Within DFT (r2SCAN), the lanthanum lutetium iridium selenide LaLu5IrSe2 (space group No. 38) is found to have an electronic density of states near the Fermi level (within about 0.2 eV) of 0.705 states/eV per atom.
Within SevenNet-0 (machine-learned potential), Ba2TiSnO6 (space group Fm-3m) is found to have a formation energy per atom of -2.69 eV/atom.
Within DFT-PBEsol, Mn5In2Al intermetallic (space group No. 139) is found to have a transverse sound velocity v_t of the polycrystalline aggregate of 2.930 km/s and a Debye characteristic temperature from elastic data of 405.7 K.
Within SevenNet-l3i5 (machine-learned potential), FeMg5Cd intermetallic (space group No. 40) (remark: not the ground state) is found to have a lowest zone-center optical phonon frequency (negative if imaginary) of 44.39 cm⁻¹.
Na2GaBO4 (space group I-4) was studied in DFT (r2SCAN), where its directionally averaged hole effective mass (harmonic mean) equals 2.719 m_e.
Within PET-OMAD-S+D3(BJ) (machine-learned potential), C2H3N (space group P21/c) (at 3 GPa) is found to have a lowest zone-center optical phonon frequency (negative if imaginary) of 77.99 cm⁻¹.
Within DFT-PBEsol, tantalum phosphide (TaP) (space group No. 109) ([001] axis strained uniaxially by -2%) is found to have an atomic volume of 15.3 Å³ per atom.
Pd2MnGa intermetallic (space group No. 225) (P = 10 GPa) was studied in DFT-PBEsol, where its magnetization M equals 1.02 Bohr magnetons per atom.
MnGeF4 (space group No. 15) was studied in PBEsol+U, where its largest local magnetic moment (spin contribution) equals 4.688 μ_B.
Within DFT (r2SCAN), TiPt3 intermetallic (space group No. 59) (with the lattice vectors of TiAu3) (remark: doubtful: the average over energy may be far from the value at the Fermi level itself, and can even change the other way) is found to have an electronic density of states near the Fermi level (within about 0.2 eV) of 0.509 states/eV per atom.
CaAu3Ga intermetallic (space group No. 107) was studied in DFT (r2SCAN), where its electronic density of states near the Fermi level (within about 0.2 eV) equals 0.352 states/eV per atom.
Mg4ZrAg5 intermetallic (space group No. 123) was studied in DFT-PBEsol, where its B_0 equals 80 GPa.
Within DFT-PBEsol, ZrCoCu4 (space group F-43m) is found to have an atomic volume of 12.7 Å³ per atom.
In3AsS3 (space group No. 8) was studied in hybrid DFT (HSE06), where its atomic volume equals 28.4 Å³ per atom.
Mo2Ir3Co3 intermetallic (space group No. 6) ([100] axis strained uniaxially by +1%) was studied in DFT (r2SCAN), where its electronic density of states near the Fermi level (within about 0.2 eV) equals 0.466 states/eV per atom, its spin polarization ratio near the Fermi energy equals 15.77 %, its largest local magnetic moment (spin contribution) equals 1.446 μ_B, its energy difference ΔE with respect to the unstrained lattice equals 1.420 meV per atom and its uniaxial stress σ (positive in tension) equals 3.638 GPa.
BaEuIrZn6 (space group P3m1) was studied in DFT-PBEsol, where its atomic volume equals 19.2 Å³ per atom.
Within r2SCAN+D3(BJ), the manganese oxide MnO4 (space group No. 10) (ferromagnetic) is found to have an electronic density of states near the Fermi level (within about 0.4 eV) of 0.115 states/eV per atom, a spin polarization ratio near the Fermi energy of 99.18 % and a largest local magnetic moment (spin contribution) of 2.664 μ_B.
Within DFT (r2SCAN), copper aluminum oxide (CuAlO2) (space group No. 5) (remark: doubtful) is found to have a directionally averaged hole effective mass (harmonic mean) of 4.754 m_e. In experiments on CuAlO2 (delafossite 3R, R-3m), the hole mass is 0.9 m_e (single crystal, in the basal plane, 300 K, ARPES).
Within MACE-MPA-0 (machine-learned potential), MnFe intermetallic (space group No. 187) (P-6m2 configuration, 56% heteroatomic pairs) is found to have an energy relative to the ordered P-3m1 structure of 79.57 meV per atom.
Within AM05, Li2PbGeSe4 (space group No. 121) (remark: without LO-TO splitting) is found to have a highest phonon wavenumber at q = 0 (without LO–TO splitting) of 384 cm⁻¹.
Within PET-OMat-S (machine-learned potential), Cd2MnO3 (space group P-3m1) is found to have a lowest zone-center optical phonon frequency (negative if imaginary) of 83.54 cm⁻¹.
Within revTPSS, the barium carbide Ba2C3 (space group No. 58) is found to have an atomic volume of 23.3 Å³ per atom.
Within DFT (r2SCAN), Sc4AsS4 (space group No. 12) ([100] axis strained uniaxially by +1.5%) is found to have an atomic volume of 20.6 Å³ per atom.
RhCo7 (space group Fm-3m) (+3% biaxial strain in the (001) plane) was studied in PET-OMat-S (machine-learned potential), where its energy difference ΔE with respect to the unstrained lattice equals 11.85 meV per atom and its direction-averaged in-plane stress σ_ip (positive for tension) equals 5.191 GPa.
the indium gallium aluminum arsenide InGaAlAs3 (space group No. 156) was studied in PET-MAD-S 1.6 (machine-learned potential), where its elastic stiffness coefficient c44 equals 29.57 GPa, its Poisson's ratio ν_H in the Hill approximation equals 0.271, its Vickers hardness (empirical model) equals 5.046 GPa, its longitudinal sound velocity v_l (polycrystalline) equals 4.666 km/s, its transverse sound velocity v_t of the polycrystalline aggregate equals 2.614 km/s and its Debye characteristic temperature from elastic data equals 297.5 K.
Within MS-B86bl, Mn3CuAl4 (space group Pmmm) (-1.2% biaxial strain in the (001) plane) is found to have an electronic density of states near the Fermi level (within about 0.2 eV) of 0.609 states/eV per atom, a spin polarization ratio near the Fermi energy of -38.20 % and a largest local magnetic moment (spin contribution) of 2.198 μ_B.
Within DFT-PBEsol, CuGeF6 (space group No. 148) is found to have an electronic density of states near the Fermi level (within about 0.2 eV) of 0.556 states/eV per atom, a spin polarization ratio near the Fermi energy of -100 % and a largest local magnetic moment (spin contribution) of 0.773 μ_B.
Within DFT (r2SCAN), Zr3Pd2NiAl3 intermetallic (space group No. 189) ([11-20] axis strained uniaxially by -1%) is found to have an electronic density of states near the Fermi level (within about 0.2 eV) of 0.438 states/eV per atom, an energy difference ΔE with respect to the unstrained lattice of 0.874 meV per atom and a uniaxial stress σ (positive in tension) of -0.991 GPa.
Within DFT-PBEsol, ordered Sr0.5Ca0.5P2 (space group No. 5) (remark: doubtful: the k-mesh, or the interpolation on it, may be too coarse) is found to have an electronic density of states near the Fermi level (within about 0.2 eV) of 0.273 states/eV per atom.
the yttrium ruthenium nickel germanide Y2RuNiGe4 (space group No. 38) was studied in DFT (r2SCAN), where its formation energy per atom equals -0.68 eV/atom.
Within SevenNet-l3i5 (machine-learned potential), Hf2PdSi2 (space group P4/mbm) is found to have a B_0 of 152 GPa.
4H-gallium selenide (sheared by +4.5% between the [1-100] and [11-20] axes) was studied in GAM (remark: doubtful), where its electron band mass equals 0.13 m_e. As measured, unstrained GaSe (phase not stated) has an electron mass of 1.6 m_e (along c).